Fe3Sn [P63/mmc], spins ferromagnetic; BLYP; magnetic moment: 1.8 μB/atom [measured: Fe3Sn (P63/mmc): saturation moment per atom = 1.7 μB (single crystal, 2 K, SQUID magnetometry)]